According to DFT-r2SCAN, NiLi2CuO4 (P2/m) has a mean distance from the Li site to its 2 nearest neighbours of 2.121 Å.

At the DFT-r2SCAN level, Zn4ScZr (P6_3mc) (in the ScAgZn4 lattice) shows an elastic constant C33 of 182.5 GPa, an elastic constant C44 of 68.59 GPa, a Poisson's ratio (Hill average) of 0.274, a longitudinal speed of sound in a polycrystal of 5.494 km/s, a transverse speed of sound in a polycrystal of 3.066 km/s and an elastic Debye temperature of 405.4 K.

At the PBEsol+D3 level, C2H4As4 (Cc) (remark: doubtful) shows a hole mass (harmonic mean over directions) of 1.417 m_e.

According to r²SCAN+D3(BJ), ordered Bi2S1.5Te1.5 (Cm) (+3% biaxial strain parallel to (0001)) has a calculated band gap of 0.4 eV. When unstrained Bi2S1.5Te1.5 (alloy, R-3m) is measured, the band gap is 0.2 eV (ARPES at 10-80 K).

According to DFT-HSE06, Fe4N3 (I4/mmm) (spins ferromagnetic) has a net magnetic moment of 1.9 μB per atom.

At the DFT-r2SCAN level, Ag5PdAl (P1) (at 16 GPa) shows a longest distance from Pd to its first shell of neighbours of 2.875 Å and a change in volume of -9.823 %.

At the DFT-PBEsol level, Ti2KF7 (Cmmm) shows a calculated band gap of 0.0 eV.

According to PET-OMat-S+D3(BJ) (machine-learned potential), gadolinium trifluoride (P6_3/m) has an elastic constant C44 of 46.07 GPa, a Poisson's ratio (Hill average) of 0.310, a longitudinal speed of sound in a polycrystal of 3.950 km/s, a transverse speed of sound in a polycrystal of 2.074 km/s and an elastic Debye temperature of 284.8 K.

According to DFT-HSE06, In4BaSb2 (C2/m) ([001]–[010] shear strain: +2.25%) has a density of states within about 0.2 eV of the Fermi level of 0.234 states/eV per atom.

According to PBEsol+DMFT, Sr2ScRuO6 (Fm-3m) (remark: not the ground state) has a largest lasting moment of a d shell in the paramagnet of 2.328 μB and a largest instantaneous moment of a d shell of 2.649 μB.

At the SevenNet-0+D3(BJ) (machine-learned potential) level, ZrAs2O6F2 (P-3m1) shows a formation energy of -2.0 eV per atom.

At the vdW-DF-cx level, Li2HCl (R-3m) (+3% (0001) biaxial strain, out-of-plane dimension fixed) shows an energy relative to the unstrained cell of 5.857 meV/atom and a mean in-plane stress, positive in tension of 2.321 GPa.

At the DFT-r2SCAN level, InSbF6 (C2/m) (+3% uniaxial deformation along [100]) shows a calculated smallest direct gap of 3.877 eV.

At the WC level, ScGe3O6H3 (R3m) shows a mean electron effective mass of 0.86 electron masses.

According to HSE06+D3(BJ), C6H8N2O2Se (P2_1/c) (remark: doubtful) has a hole mass (harmonic mean over directions) of 4.452 m_e.

According to vdW-DF-cx, Zr3HfSe6Te2 (P3m1) (under 4.5 GPa) has a density of states within about 0.4 eV of the Fermi level of 0.247 states/eV per atom.

At the DFT-r2SCAN level, tetragonal RhTi (uniaxially strained by +3% along [001], zero transverse strain) (remark: doubtful: the average over energy may be far from the value at the Fermi level itself, and can even change the other way) shows a density of states within about 0.2 eV of the Fermi level of 1.158 states/eV per atom.

At the DFT-r2SCAN level, HgHfS2 (R-3m) shows a density of 7.162 g/cm³, a mean distance to the nearest neighbour of 2.807 Å, a lattice constant a of 3.615 Å, a lattice constant c of 27.23 Å and a mean distance from the Hf site to its 6 nearest neighbours of 2.538 Å.

According to SevenNet-0 (machine-learned potential), BaNi2Ga5 (Immm) (remark: without LO-TO splitting) has a highest zone-center phonon frequency of 275 cm⁻¹.

At the DFT-HSE06 level, CoHgC4N4Se4 (I-4) shows a mean electron effective mass of 7.41 electron masses.

At the r²SCAN+rVV10 level, silicon disulfide (Pa-3) shows a calculated band gap of 0.0 eV.

According to TASK, NaBa2O6At (Fm-3m) has a calculated smallest direct gap of 2.273 eV.

At the DFT-r2SCAN level, InCo2MnN (P4/mmm) (remark: doubtful) shows a volume of 12 Å³ per atom.

At the DFT (LDA) level, nitrogen (Immm) (remark: doubtful) shows a hole mass (harmonic mean over directions) of 5.046 m_e.